DFT results

Ga3Al4P7 (R3m), R3m-type order, 14% pairs of dissimilar atoms by DFT (PBEsol) -> volume 20.3 Å³ per atom
CuSnO2 (P4mm), -1.2% equibiaxial strain in (001) by PBE+D3(BJ) (remark: doubtful) -> volume 15.5 Å³ per atom
TiSnS4 (I-4) by DFT (LDA) -> volume 23.6 Å³ per atom
alpha-tungsten monoboride, +0.8% equibiaxial strain in (001) by DFT (r2SCAN) -> volume 10.5 Å³ per atom [lab value: unstrained WB (I41/amd): volume = 10.27 Å³/atom (diffraction)]